Bi3AgHf5 (P63/mcm, no. 193), (11-22) slab; r2SCAN meta-GGA; E_surf 1.18 J/m^2
Pd13Fe3 (P4/mmm, no. 123), (114) slab; r2SCAN meta-GGA; E_surf 1.60 J/m^2
CaLiSb (Pnma, no. 62), (210) slab; r²SCAN+rVV10; ionization energy 4.32 eV
wurtzite-derived Mg2PN3; r²SCAN+rVV10; shear modulus G 94 GPa; modulus of elasticity in tension 237 GPa
CuGeSiP3 (Cm); r2SCAN meta-GGA; volume per atom 18.5 A^3/atom
Ni4MgCa (F-43m, no. 216); r²SCAN+DMFT at 600 K with a fixed double counting, paramagnetic; DMFT gap in the paramagnetic phase 0.0 eV; mass renormalisation factor within DMFT 1.47; linear specific-heat coefficient γ (DMFT, per f.u.) 23.0 mJ/(mol K²); max. local √⟨m_z²⟩ (DMFT) 0.94 μB; largest PM-state long-lived site magnetic moment along one axis calculated with DMFT 0.12 μB
ordered Hf1.5Ti0.5N (Amm2, no. 38); r2SCAN meta-GGA; net magnetization 0.00 μB per atom
Li(NH3)BH4 (Pnma); the RPA on formation and cohesion (on r²SCAN's orbitals); RPA atomization energy per atom 3.15 eV/atom; formation energy E_f at the RPA level -0.345 eV/atom
Al4CoFe3 (P4/mmm, no. 123); r2SCAN meta-GGA; net magnetization 0.00 μB per atom
Be2Ge2As3P (C2, no. 5), (101) slab; r2SCAN meta-GGA; E_surf 1.02 J/m^2
Sn2Cd2Sb3N (C2, no. 5), (100) slab; r2SCAN meta-GGA; E_surf 0.41 J/m^2
TaCaN2 (R-3m, no. 166); DFT (PBEsol); volume per atom 11.8 A^3/atom
ordered Hf0.875Zr0.125O2 (P1, no. 1); HSE06 hybrid DFT; calculated band gap 5.93 eV
VHfSi (P4/nmm, no. 129); r2SCAN meta-GGA; density 9.00 g/cm^3; formation energy with respect to competing phases -85 meV per atom; atomisation energy per atom 6.02 eV/atom; total DOS at the Fermi energy 0.39 per eV per atom
AlFeLiH6 (P63, no. 173), (10-10) slab, non-spin-polarized; r2SCAN meta-GGA; E_surf 0.76 J/m^2
FeLa3O6 (Cmc21, no. 36); HSE06 hybrid DFT; volume per atom 15.8 A^3/atom
Ga3Mn2 (P-3m1, no. 164), (02-21) slab; r2SCAN meta-GGA; work function 4.19 eV
Magnéli phase tetravanadium heptoxide; r²SCAN+DMFT at 600 K; proportion of the DMFT states at the poorer bandgap edge belonging to one kind of magnetic ion 44 %
MgZrO3 (magnesium zirconate) (R3c, no. 161); G0W0 with spin-orbit coupling; calculated band gap 7.26 eV
CoFe3 (P-6m2, no. 187); r2SCAN meta-GGA; volume per atom 11.8 A^3/atom
KGeP (P63mc, no. 186); r2SCAN meta-GGA; bulk modulus K 40 GPa
BiIn2P (I-42d, no. 122); HSE06 hybrid DFT; density 6.22 g/cm^3; formation energy with respect to competing phases 45 meV per atom
Be2GeSiN4 (I-4, no. 82); r2SCAN meta-GGA; shear modulus G 170 GPa; modulus of elasticity in tension 407 GPa
CrP3O9 (Cc); HSE06 hybrid DFT; volume per atom 12.3 A^3/atom [experiment: volume = 11.93 Å³/atom (diffraction)]